Computed values

With r2SCAN+rVV10, we obtain for CoNiW2Sb4 (space group P-3m1) a formation energy of 0.26 eV/atom. With DFT-r2SCAN, we obtain for Hf₃Au₂ intermetallic (space group #139) a formation energy of -0.41 eV/atom. Calculations on AgAl₂Te₃I (space group #8) with DFT-HSE06 yield a computed smallest direct gap of 2.086 eV. With ωB97X, we obtain for 3R-AgAlO₂ a computed band gap of 7.96 eV. Experiment gives AgAlO2 (R-3m) a band gap of 3.2 eV (3-layer polytype, powder, diffuse reflectance). Calculations on ordered TiRh₂Si₀.₅Ge₀.₅ (space group #65) (ε_biax = +0.75% in the (001) plane) with DFT-HSE06 yield a computed band gap of 0.00 eV. With PET-OMat-S (machine-learned potential), we obtain for LiMg₂NS (space group #123) an elastic constant C44 of 68.01 GPa, a Poisson's ratio (Hill average) of 0.210, a longitudinal speed of sound in a polycrystal of 8.774 km/s, a transverse speed of sound in a polycrystal of 5.315 km/s and an elastic Debye temperature of 732.5 K. Calculations on beta-Y₂Si₂O₇ (space group #12) (ε_biax = -1% in the (001) plane) with DFT-r2SCAN yield a volume of 12.9 Å³/atom. In the lab, unstrained Y2Si2O7 (C2/m) shows a volume of 12.92 Å³/atom (280 K, diffraction). With DFT-PBEsol, we obtain for LiTe₂S (space group #8) (remark: without LO-TO splitting) a highest zone-center phonon frequency of 396 cm-1.